{"formula": "YGa6AlN8", "sg": "P-42m", "case": "neutral Al interstitial, 32-atom cell", "xc": "HSE06", "calculated largest E_g near the Fermi energy [eV]": 0.867, "calculated HOMO-LUMO energy gap ΔE_HL [eV]": 0.831, "M_tot per cell [Bohr magnetons]": 1, "max. atomic spin moment m_s [Bohr magnetons]": 0.177}
{"formula": "CuCd6InO8", "sg": "P-42m", "case": "neutral Li interstitial, 32-atom cell", "xc": "GGA-PBEsol", "electronic density of states near the Fermi level (within about 0.4 eV) [states/eV per atom]": 0.138, "M_tot per cell [Bohr magnetons]": 0.000, "max. atomic spin moment m_s [Bohr magnetons]": 0.000}
{"formula": "ordered Hf4Al0.5Ga0.5GeB2", "sg": "Imm2", "xc": "r²SCAN", "ΔH_f [eV atom⁻¹]": -0.55}
{"formula": "Ruddlesden-Popper Ba2ZrO4", "case": "substitutional H impurity at the O site (HO) (next to 2 Zr), 1 of 20 replaced", "xc": "GGA-PBEsol", "substitution energy E_sub [eV]": 5.45}
{"formula": "ZnCrAlS4", "sg": "Imma", "xc": "HISS", "calculated largest E_g near the Fermi energy [eV]": 2.705, "calculated HOMO-LUMO energy gap ΔE_HL [eV]": 2.705, "max. atomic spin moment m_s [Bohr magnetons]": 2.973}
{"formula": "Nb2VCr", "sg": "Cmmm", "xc": "HSE06", "volume [Å^3/atom]": 15.0}
{"formula": "Ir4Cu3O12", "sg": "Im-3", "case": "substitutional Sn impurity at the Cu site (SnCu), 1 of 6 replaced", "xc": "GGA-PBEsol", "electronic density of states near the Fermi level (within about 0.4 eV) [states/eV per atom]": 0.657}
{"formula": "CaAg6Al6", "sg": "C2/m", "xc": "LDA", "electronic density of states near the Fermi level (within about 0.4 eV) [states/eV per atom]": 0.295}
{"formula": "TiPd3Zn2", "sg": "P4/mmm", "case": "(101) face, thickness t = 11.0 Å", "xc": "LDA", "remark": "doubtful: it includes the strain energy of another functional's geometry", "surface energy per unit area [J/m²]": 2.11}
{"formula": "CaZn2Bi2", "sg": "P-3m1", "case": "(10-11) face, thickness t = 10.4 Å", "xc": "vdW-DF3-opt1", "E_vac − E_VBM [eV]": 4.06}
{"formula": "pinchite (Hg5O4Cl2)", "case": "neutral interstitial O (O_i), 44-atom supercell", "xc": "PBE0-1/3", "calculated largest E_g near the Fermi energy [eV]": 2.813, "calculated HOMO-LUMO energy gap ΔE_HL [eV]": 2.813}
{"formula": "U2Pt2In", "sg": "P4/mbm", "case": "(100) face, thickness t = 3.8 Å", "xc": "PBEsol+D3(BJ)-ATM", "remark": "not the ground state", "WF [eV]": 3.59}
{"formula": "AgCuAl4", "sg": "P3m1", "case": "(11-20) surface, 4.2 Å film", "xc": "r2SCAN+rVV10", "remark": "doubtful: the cells may differ in a second way, such as a distortion that only some of them made, so their differences needn't come from the stated change", "WF [eV]": 4.31}
{"formula": "rhombohedral In2O3", "case": "(0001) face, thickness t = 9.7 Å", "xc": "LAK", "E_vac − E_VBM [eV]": 6.47, "observed": "In2O3 (Ia-3): ionisation energy 8.15 eV"}
{"formula": "BaZrO3", "sg": "I4/mcm", "case": "substitutional vanadium impurity at the Zr site, 1 of 8 replaced", "xc": "DD-r2SCANH", "remark": "doubtful", "calculated largest E_g near the Fermi energy [eV]": 3.954, "observed": "undoped BaZrO3 (Pm-3m): band gap 4.93 eV (powder, diffuse reflectance)"}
{"formula": "RuFeRhGa", "sg": "F-43m", "xc": "HSE06", "electronic density of states near the Fermi level (within about 0.2 eV) [states/eV per atom]": 0.253, "spin polarisation of the electronic states near the Fermi level [%]": 40.85, "max. atomic spin moment m_s [Bohr magnetons]": 3.576}
{"formula": "kesterite Cu2ZnGeS4", "case": "substitutional Sc impurity at the Zn site (ScZn), 1 of 5 replaced", "xc": "r2SCAN+D3(BJ)-ATM", "remark": "doubtful: the moment doesn't fit the electron count, so bands are partly filled on this k-mesh", "M_tot per cell [Bohr magnetons]": 0.832, "max. atomic spin moment m_s [Bohr magnetons]": 0.234}
{"formula": "TiRhCoZn", "sg": "F-43m", "xc": "HSE06", "remark": "doubtful: it includes the strain energy of another functional's geometry", "ΔH_f [eV atom⁻¹]": -0.55}
{"formula": "LiCaGaN2", "sg": "P2_1/c", "case": "(010) face, thickness t = 13.8 Å", "xc": "MS1", "remark": "doubtful: it includes the strain energy of another functional's geometry", "surface energy per unit area [J/m²]": 1.32}
{"formula": "Mo3Pd2N", "sg": "P4_132", "xc": "GGA-PBEsol", "electronic density of states near the Fermi level (within about 0.4 eV) [states/eV per atom]": 0.545}
{"formula": "ScAgSn", "sg": "P-6m2", "xc": "GGA-PBEsol", "reflectivity at 589 nm [%]": 51.88, "refractive index at 589 nm": 3.490, "k at 589 nm": 2.975, "refractive index at 193 nm": 0.973, "k at 193 nm": 2.175}
{"formula": "Y3GeTe2", "sg": "C2/m", "case": "substitutional Sc impurity at the Y site (ScY) (site 2 of 2), 1 of 18 replaced", "xc": "rev-vdW-DF2", "electronic density of states near the Fermi level (within about 0.4 eV) [states/eV per atom]": 0.341}
{"formula": "Ba2Mg2Ga", "sg": "C2/c", "case": "(001) face, thickness t = 11.2 Å", "xc": "r²SCAN", "surface energy per unit area [J/m²]": 0.54}
{"formula": "Ta3Nb4Mn", "sg": "P4/mmm", "case": "(110) face, thickness t = 11.3 Å", "xc": "HISS", "remark": "doubtful: the cells may be in different spin or electronic states, so their differences needn't come from the stated change", "electronic density of states near the Fermi level (within about 0.2 eV) [states/eV per atom]": 0.890}